Simulation summary

With PET-OMat-S (machine-learned potential), we obtain for monoclinic zirconium molybdenum platinum silicide (ZrMoPt4Si6) in Pm, No. 6 an E_form of -0.63 eV atom⁻¹.

Calculations on trigonal ordered Ge0.75Si0.25 in P3m1, No. 156 (+1.5% (0001) biaxial strain) with LDA yield a cell volume per atom of 21.7 Å3/atom.

With LDA (VWN), we obtain for fcc iridium a density of states N(E) averaged over approximately E_F ± 0.2 eV of 0.902 states/eV per atom and an average v_F of 7.995 10⁵ m/s.

Calculations on rhombohedral sodium lithium niobium oxide (NaLiNb2O6) in R3, No. 146 with PBE yield a calculated band gap of 3.25 eV.

Calculations on ScNbAs2 in P-6m2 (at 5 GPa) with HSE06 yield a calculated band gap of 0.00 eV.

Calculations on monoclinic InB2N2Sb in Cm, No. 8 with SCAN (remark: doubtful: it includes the strain energy of another functional's geometry) yield an E_form of 0.08 eV atom⁻¹.

With B3LYP, we obtain for rhombohedral ordered PbSe0.5Te0.5 in R-3m, No. 166 a calculated E_g^dir of 1.602 eV. Experimentally, PbSe0.5Te0.5 (alloy, Fm-3m) has a band gap of 0.3 eV (300 K, optical gap).

With PBE, we obtain for tetragonal Hf2GeSiO8 in I-4, No. 82 a m_e* of 1.22 m_0.

Calculations on BaSrTi2O6 in P4/mmm (+1.5% shear strain between [110] and [001]) with vdW-DF-cx yield a calculated band gap of 1.78 eV. In the lab, Ba0.5Sr0.5TiO3 (alloy, Pm-3m) shows an optical gap of 3.96 eV (film).

With GLLB-SC, we obtain for PbSnO2 in P4mm (-2% uniaxial strain along [001]) a hole conductivity effective mass (directional harmonic mean) of 2.928 m_0.

With PET-MAD-S 1.6 (machine-learned potential), we obtain for a 2D sheet of zirconium disulfide an average in-plane Young's modulus Y_2D of 73.86 N/m.

Calculations on monoclinic CdSnGe2O7 in C2, No. 5 (-2.4% (001) biaxial strain) with r2SCAN yield a cell volume per atom of 12.7 Å3/atom.